According to DFT-PBEsol, In4GaAs2P3 (space group R3m) (remark: without LO-TO splitting) has a highest zone-center phonon frequency of 347 cm⁻¹.
At the hybrid DFT (HSE06) level, KAgH₂ (space group C2/m) (remark: without LO-TO splitting) shows a highest zone-center phonon frequency of 1179 cm⁻¹.
According to r²SCAN+D3(BJ), Mo₂SSe₂Te (space group R3m) (+2.4% equibiaxial strain in (0001)) (remark: without LO-TO splitting) has a highest zone-center phonon frequency of 418 cm⁻¹.
According to DFT-PBEsol, MgCd₂Zn₂O₅ (space group R3m) (+1% equibiaxial strain in (10-10)) (remark: without LO-TO splitting) has a highest zone-center phonon frequency of 595 cm⁻¹.
At the PET-OMat-S (machine-learned potential) level, Na₂ThAs₂ (space group P-3m1) (+2.4% equibiaxial strain in (11-20)) (remark: without LO-TO splitting) shows a highest zone-center phonon frequency of 183 cm⁻¹.
At the DFT (LDA) level, rock-salt ScP (space group Fm-3m) (remark: without LO-TO splitting) shows a highest zone-center phonon frequency of 333 cm⁻¹.
At the DFT-PBEsol level, VP₄ (space group C2/c) (-0.8% equibiaxial strain in (100)) (remark: without LO-TO splitting) shows a highest zone-center phonon frequency of 507 cm⁻¹.
According to rVV10, In₄Se₅S (space group Cm) (ε_[010] = -1.2%, uniaxial) (remark: without LO-TO splitting) has a highest zone-center phonon frequency of 263 cm⁻¹.
According to DFT (r2SCAN), Rb₂Mg₂PSb (space group P4mm) (remark: without LO-TO splitting) has a highest zone-center phonon frequency of 300 cm⁻¹.
At the SOGGA level, Hf₃TaP (space group Pm-3m) (remark: without LO-TO splitting) shows a highest zone-center phonon frequency of 539 cm⁻¹.
According to DFT (r2SCAN), zircon-type LuVO₄ (remark: without LO-TO splitting) has a highest zone-center phonon frequency of 922 cm⁻¹. As measured, it has a highest zone-centre phonon of 899 cm⁻¹ (Raman).
At the MACE-MPA-0 (machine-learned potential) level, HfZr₂C (space group Cmmm) (remark: without LO-TO splitting) shows a highest zone-center phonon frequency of 469 cm⁻¹.
According to DFT (r2SCAN), MgSnSe₂ (space group R-3m) (remark: without LO-TO splitting) has a highest zone-center phonon frequency of 229 cm⁻¹.
According to PET-OMAD-S (machine-learned potential), CdSnPAs (space group I2₁2₁2₁) (remark: without LO-TO splitting) has a highest zone-center phonon frequency of 321 cm⁻¹.
At the PET-MAD-S 1.6 (machine-learned potential) level, Ca₈Zn₃Ag (space group P422) (remark: without LO-TO splitting) shows a highest zone-center phonon frequency of 174 cm⁻¹.
At the r²SCAN+D3(BJ) level, La₂AlSbTe₆ (space group Cm) (remark: without LO-TO splitting) shows a highest zone-center phonon frequency of 286 cm⁻¹.
At the DFT-PBEsol level, HfSi₃C₄ (space group Amm2) (remark: without LO-TO splitting) shows a highest zone-center phonon frequency of 843 cm⁻¹.
At the MACE-MPA-0+D3(BJ) (machine-learned potential) level, C₂BiO₃ (space group C2/m) (-2.4% equibiaxial strain in (100)) (remark: without LO-TO splitting) shows a highest zone-center phonon frequency of 1761 cm⁻¹.
According to hybrid DFT (HSE06), LaCo₂SnSi (space group I4mm) (remark: without LO-TO splitting) has a highest zone-center phonon frequency of 384 cm⁻¹.
According to DFT (LDA), CdBe3S3Se (space group Pmm2) (+3% uniaxial strain along [100], other dimensions held) (remark: without LO-TO splitting) has a highest zone-center phonon frequency of 601 cm⁻¹.
According to DFT-PBEsol, W₃V (space group Cmcm) (remark: without LO-TO splitting) has a highest zone-center phonon frequency of 311 cm⁻¹.
According to DFT (r2SCAN), InGa3P3As (space group Amm2) (+1% uniaxial strain along [001], other dimensions held) (remark: without LO-TO splitting) has a highest zone-center phonon frequency of 360 cm⁻¹.
According to DFT (r2SCAN), Cr4Ru (space group I4/m) (-1% biaxial strain in the (001) plane) (remark: without LO-TO splitting) has a highest zone-center phonon frequency of 327 cm⁻¹.
According to hybrid DFT (HSE06), V2Os (space group P-3m1) (on the lattice of Nb2Os) (remark: without LO-TO splitting) has a highest zone-center phonon frequency of 235 cm⁻¹.
According to DFT (r2SCAN), CrMo (space group Fd-3m) (remark: without LO-TO splitting) has a highest zone-center phonon frequency of 250 cm⁻¹.
According to GAM, Ti₃Pt₄ (space group I4/mmm) (remark: without LO-TO splitting) has a highest zone-center phonon frequency of 270 cm⁻¹.
At the DFT (LDA) level, chalcopyrite MgGeAs₂ (remark: without LO-TO splitting) shows a highest zone-center phonon frequency of 302 cm⁻¹.
At the PET-MAD-S 1.6 (machine-learned potential) level, Ga₂Al₂PBi₃ (space group P3m1) (remark: without LO-TO splitting) shows a highest zone-center phonon frequency of 396 cm⁻¹.
At the DFT-PBEsol level, HfCuAl5 (space group P4/mmm) (remark: without LO-TO splitting) shows a highest zone-center phonon frequency of 337 cm⁻¹.
According to hybrid DFT (HSE06), MnFeZn2 (space group Fm-3m) (remark: without LO-TO splitting) has a highest zone-center phonon frequency of 217 cm⁻¹.
According to DFT-PBEsol, V₆WO₁₂ (space group R-3) (remark: without LO-TO splitting) has a highest zone-center phonon frequency of 674 cm⁻¹.
According to hybrid DFT (HSE06), Fe₄Al₃GaGe₄ (space group I4mm) (remark: without LO-TO splitting) has a highest zone-center phonon frequency of 377 cm⁻¹.